| Formula | Symmetry | Case | Theory | Result | expt. |
|---|---|---|---|---|---|
| B2 MnPd | Pm-3m | - | r2SCAN meta-GGA | lattice constant a 3.107 Å | a = 3.15 Å (diffraction) |
| Sc6As3Sb2Bi | C2/m | - | r2SCAN meta-GGA | lattice constant a 17.66 Å; lattice constant b 4.007 Å; lattice constant c 8.117 Å; density 5.650 g/cm³; mean distance to the nearest neighbour 2.799 Å; β of the conventional cell 104.4 ° | - |
| monoclinic Sr<sub>3</sub>Pd<sub>2</sub>Ge<sub>4</sub> | C2/m | - | r2SCAN meta-GGA | lattice constant a 12.07 Å; lattice constant b 4.150 Å; lattice constant c 8.923 Å; density 5.743 g/cm³; mean distance to the nearest neighbour 2.746 Å; β of the conventional cell 97.67 ° | - |
| trigonal Ti<sub>2</sub>Co<sub>4</sub>Al<sub>3</sub> | P-3m1 | Si<sub>Al</sub> (14-fold site), 1 in 12 | DFT (PBEsol) | lattice constant a 4.073 Å; lattice constant c 7.687 Å; mean distance from the doped site to its 14 nearest neighbours 2.717 Å; change in volume per atom -0.380 % | - |